DFT results

According to r2SCAN+rVV10, BiCuSe2 (P3m1, trigonal) has a net magnetic moment of 0.00 μB/atom. At the r2SCAN+U level, MnNbBr6 (P-31m, trigonal) (remark: the magnetic order is undecided) shows a net magnetic moment of 0.50 μB/atom. At the r2SCAN+rVV10 level, CaBeAsH (P3m1) shows a net magnetic moment of 0.00 μB/atom. At the PBE level, Yb3SbN (Pm-3m, cubic) shows a net magnetic moment of 0.00 μB/atom. At the r2SCAN+rVV10 level, TaTe (P4/nmm, tetragonal) shows a net magnetic moment of 0.00 μB/atom. According to r2SCAN+U, PmNiO3 (Imma, orthorhombic) (remark: 4f moments left out) has a net magnetic moment of 0.20 μB/atom. At the r2SCAN level, lithium metaphosphate (LiPO3) (Pbcm, orthorhombic) shows a net magnetic moment of 0.00 μB/atom. According to r2SCAN, LiMnB4 (P6/mmm, hexagonal) has a net magnetic moment of 0.00 μB/atom. According to r2SCAN, Rb2BaOsO6 (R-3, rhombohedral) has a net magnetic moment of 0.00 μB/atom. At the r2SCAN+rVV10 level, NiAl2Cl8 (C2/m) (remark: the magnetic order is undecided) shows a net magnetic moment of 0.00 μB/atom. At the rev-vdW-DF2 level, Bi2O2S (Pnnm) shows a net magnetic moment of 0.00 μB/atom. At the HSE06 level, La2NiMnO6 (P21/c) shows a net magnetic moment of 0.50 μB/atom. As measured, it has a net moment of 0.495 μB/atom (roughly, at 5 K, from the saturation magnetisation, on a polycrystal). According to r2SCAN, MnFe2TeSe3 (P1, triclinic) has a net magnetic moment of 0.71 μB/atom. At the HSE06+D3 level, rubidium lead fluoride (RbPbF3) (R3c, rhombohedral) shows a net magnetic moment of 0.00 μB/atom. According to r2SCANh, CsScSe2 (P63/mmc, hexagonal) has a net magnetic moment of 0.00 μB/atom. According to r2SCAN, Ti3InC2 (P63/mmc) has a net magnetic moment of 0.00 μB/atom. At the r2SCAN+rVV10 level, Th(BH4)4 (I-42m, tetragonal) shows a net magnetic moment of 0.00 μB/atom. At the r2SCAN level, NaMnP (Pnma, orthorhombic) shows a net magnetic moment of 0.00 μB/atom. At the r2SCAN level, RuOF3 (Cc, monoclinic) shows a net magnetic moment of 0.00 μB/atom. At the r2SCAN level, TmMn4Ge2 (Cmmm) (remark: 4f moments left out) shows a net magnetic moment of 0.00 μB/atom. At the r2SCAN+U+rVV10 level, SrCrO2 (P4/mmm, tetragonal) shows a net magnetic moment of 0.00 μB/atom. At the r2SCAN level, thallium oxychloride (TlOCl) (Pmmn, orthorhombic) shows a net magnetic moment of 0.00 μB/atom. At the r2SCAN+D4 level, Ga2TiI6 (P21/c, monoclinic) shows a net magnetic moment of 0.00 μB/atom. According to r2SCAN+U, MnCr2O6 (P21, monoclinic) has a net magnetic moment of 0.78 μB/atom. According to r2SCAN+rVV10, lead bromide (PbBr2) (P4/nmm, tetragonal) has a net magnetic moment of 0.00 μB/atom. At the r2SCAN level, CeHgV2O8 (I-4m2, tetragonal) shows a net magnetic moment of 0.00 μB/atom. According to r2SCAN, CoHF3·H2O (P1) has a net magnetic moment of 0.00 μB/atom. According to r2SCAN, NaFeS2 (R3m) has a net magnetic moment of 0.00 μB/atom. According to PBE, CsPbVS4 (I222, orthorhombic) has a net magnetic moment of 0.00 μB/atom. At the r2SCANh level, Li5SbO5 (C2/m) shows a net magnetic moment of 0.00 μB/atom. According to PBE0, MgBeO2 (I-42d) has a net magnetic moment of 0.00 μB/atom. At the r2SCAN level, LiDyS2 (P63mc, hexagonal) (remark: 4f moments left out) shows a net magnetic moment of 0.00 μB/atom.